Zn replacing Sn (Zn_Sn) in LiCdSn (P6₃/mmc, #194) (8.33% Zn-doped) was studied in DFT-PBE, where its density of states within about 0.4 eV of the Fermi level equals 0.310 states/eV per atom.
MgZnO₂ (R3m, #160) was studied in DFT-PBEsol, where its volume equals 12 Å³ per atom.
Within PBE+D3, a neutral P-on-Ga antisite defect (P_Ga) (site 1 of 3) in InGaP₂ (P3m1, #156) (36-atom simulation cell) (remark: doubtful) is found to have a net spin moment of the cell of 0.189 μB and a largest spin moment on one atom of 0.019 μB.
HfTi3O8 (Pm) was studied in PBEsol+U, where its theoretical widest gap near the Fermi level equals 3.190 eV and its theoretical gap between filled and empty levels equals 3.190 eV.
Within PW91, Ga replacing Ge (Ga_Ge) (next to 3 Ge and 1 Si) in Ge₂Si (C2/m, #12) (+0.5% biaxial strain in the (001) plane (cubic {311}), 1 in 24 substituted) (remark: doubtful: it includes the strain energy of another functional's geometry) is found to have a substitution energy of 0.1 eV.
Within DFT-PBE, a neutral Te vacancy defect (Vac_Te) (next to 3 Mg and 1 Zn) in Mg₂CdZnTe₄ (Cm, #8) (32-atom supercell, elemental reference states) is found to have a defect formation energy of 3.3 eV.
Within DFT-PBEsol, Ni₂Zn₂SbAs (P4mm, #99) is found to have a density of states within about 0.4 eV of the Fermi level of 0.395 states/eV per atom.
The (100) surface of CoPd (Pmmn) (6.6 Å film) was studied in DFT-PBEsol, where its density of states within about 0.2 eV of the Fermi level equals 1.124 states/eV per atom, its spin polarisation near the Fermi level equals -69.59 % and its largest spin moment on one atom equals 2.042 μB.
the (100) SnSiO₄ surface (P4̄2₁m, #113) (8.9 Å thin film) was studied in DFT-PBEsol, where its mean distance to the nearest neighbour equals 1.797 Å, its distance between the film's outermost nuclei equals 8.774 Å and its shortest distance between two atoms equals 1.683 Å.
Within PBEsol+D3, the (112̄0) hexagonal CdTe surface (P6₃mc, #186) (9.2 Å thin film) is found to have an electron affinity of 3.5 eV. Experiment gives CdTe (F-43m) an electron affinity of 4.28 eV (p-type).
Within DFT-PBE, a neutral Pt vacancy defect (Vac_Pt) in L12 Pd₃Pt (32-atom simulation cell) is found to have a mean outward shift of the defect site's first shell of neighbours of -0.038 Å and a largest shift of a host atom of 0.038 Å.
the (010) Mg₄ZnO₅ surface (Immm, #71) (8.4 Å thin film) was studied in MACE-MPA-0 (machine-learned potential), where its surface energy equals 0.7 J/m².
Within DFT-PBEsol, AlIn₃As₄ (P4̄3m, #215) is found to have a shear modulus (Hill average) of 29.31 GPa, a Young's modulus (Hill average) of 75.58 GPa, an energy of mixing from InAs and AlAs in the F-43m structure of 8.241 meV/atom, a Poisson's ratio (Hill average) of 0.289, a Vickers hardness (empirical estimate) of 4.426 GPa and a longitudinal speed of sound in a polycrystal of 4.358 km/s.
Within r²SCAN+D4, the (100) surface of Cu3Al (Pmmn) (8.3 Å film) is found to have a work function of 4.9 eV.
Sn₂S₃Se (Pmn2₁, #31) was studied in r²SCAN+D3(BJ), where its theoretical smallest direct gap equals 1.101 eV.
Within DFT-PBE, the (112̄0) TlIn surface (R3̄m, #166) (5.2 Å thin film) is found to have a theoretical band gap of 0.0 eV. In experiments on bulk TlIn (phase not stated), the band gap is 0 eV (a metal, no gap).
A nanosheet of BP (P6₃/mmc, #194) (1L nanosheet) was studied in DFT-PBEsol, where its ionization potential equals 5.2 eV.
The (010) surface of TaNbAl6 (C2/m) (3.8 Å film) was studied in DFT-PBEsol, where its work function equals 4.3 eV.
Within r²SCANh, a neutral O vacancy defect (Vac_O) in TiO₂ (Fd3̄m, #227) (24-atom simulation cell) is found to have a theoretical widest gap near the Fermi level of 2.912 eV and a theoretical gap between filled and empty levels of 1.648 eV. Measurements on undoped TiO2 (phase not stated) find a band gap of 3.12 eV (300 K).
A neutral S-on-Ga antisite (site 3 of 4) in Ga4TeSe2S (P3m1) (32-atom cell, from the pure elements) was studied in PBE+D3 (remark: doubtful: it includes the strain energy of another functional's geometry), where its defect formation energy equals 2.1 eV.
Within DFT-PBE, LiBS2 (I-42d) is found to have a volume of 15 Å³ per atom.
TlSe-type TlInSe₂ was studied in DFT-PBEsol, where its theoretical widest gap near the Fermi level equals 0.400 eV and its theoretical gap between filled and empty levels equals 0.400 eV. In the lab, it shows a band gap of 1.22 eV (single crystal, 300 K, indirect).
A neutral Te interstitial in Na2Te (Fm-3m) (24-atom cell) was studied in PBE+D3(BJ), where its theoretical widest gap near the Fermi level equals 1.265 eV and its theoretical gap between filled and empty levels equals 1.265 eV.
Sb replacing Bi (Sb_Bi) (site 1 of 3) in tsumoite (BiTe) (on 1 of 18 sublattice sites) was studied in PBE+D3(BJ), where its lattice constant a equals 4.412 Å, its lattice constant c equals 23.89 Å, its mean distance from the doped site to its 6 nearest neighbours equals 3.104 Å and its change in volume per atom equals -0.401 %.
Within PBE+D3, a neutral Ga-on-S antisite in beta-GaS (P63/mmc) (32-atom cell) (remark: doubtful: the moment doesn't fit the electron count, so bands are partly filled on this k-mesh) is found to have a net spin moment of the cell of 0.556 μB and a largest spin moment on one atom of 0.085 μB.
the (110) AlCu surface (P4/mmm, #123) (9.8 Å thin film) was studied in DFT-PBEsol, where its work function equals 4.6 eV.
Within DFT (LDA), Bi substituting for Si in fluorite-type CoSi2 (Fm-3m) (1 in 16) is found to have a density of states within about 0.4 eV of the Fermi level of 0.363 states/eV per atom.
Within MACE-MPA-0+D3(BJ) (machine-learned potential), zinc-blende AlAs (F-43m) is found to have a volume of 23 Å³ per atom. In experiments on it, the volume is 22.67 Å³/atom (diffraction).
w-BN was studied in hybrid DFT (HSE06), where its theoretical band gap equals 6.5 eV. As measured, BN (hexagonal, P63/mmc) has a band gap of 6.4 eV (approximate).
Within DFT-PBE, the (110) TiTaC surface (Imma, #74) (4.3 Å thin film) is found to have a density of states within about 0.2 eV of the Fermi level of 0.616 states/eV per atom.
the (010) TlBS₃ surface (P2₁/c, #14) (17.6 Å thin film) was studied in r²SCAN+rVV10, where its ionization potential equals 4.9 eV.
Within PET-MAD-S 1.6+D3(BJ) (machine-learned potential), YSc₄AlN₆ (Pm, #6) is found to have a shear modulus (Hill average) of 141.7 GPa, a Young's modulus (Hill average) of 336.6 GPa, a highest zone-centre vibration of the computed cell of 708.2 cm⁻¹, an energy of mixing from YSc5N6 and YAl5N6 in the P2/m structure of 52.44 meV/atom, a Poisson's ratio (Hill average) of 0.188 and a longitudinal speed of sound in a polycrystal of 8.913 km/s.